1. K2CoMnF6 [Fm-3m]: DFT-HSE06 calculated band gap 4.84 eV
2. K2Sr2W3O12 [P1]: DFT-r2SCAN volume 19.5 Å3/atom
3. MgTa2S6 [C2/m]: DFT-HSE06 calculated band gap 0.53 eV
4. RbCrMo2O8 [P-3]: r²SCAN+rVV10 shear elastic modulus 22 GPa, Young's modulus E 49 GPa
5. Ba2ZnH6 [C2]: DFT-HSE06 calculated band gap 3.46 eV
6. La2Mn2SiO7 [P-421m], double counting: following, kelvin: 600: PBEsol+DMFT at 600 K, paramagnetic paramagnetic bandgap Eg calculated with DMFT 2.8 eV, largest persistent on-site moment along one axis in the paramagnetic DMFT solution 4.7 μ_B, max. local √⟨m_z²⟩ (DMFT) 4.74 μ_B
7. Na2AuBi [Cmcm]: r²SCAN+rVV10 net spin moment 0.00 μB per atom
8. BaBeSiO4 [P63], start: r²SCAN: GW (G₀W₀@r²SCAN) calculated band gap 7.46 eV
9. MgPt(CN)6 [Fm-3m]: r²SCAN+rVV10 shear elastic modulus 16 GPa, Young's modulus E 44 GPa
10. Ca3ScPd12Ge2 [P21/m]: DFT-r2SCAN ΔHf -0.73 eV atom⁻¹
11. AuOCl [R-3]: DFT-PBE volume 20.3 Å3/atom; vs experiment: volume = 18.98 Å³/atom (diffraction)
12. RbBa2IO6 [Fm-3m]: DFT-r2SCAN net spin moment 0.00 μB per atom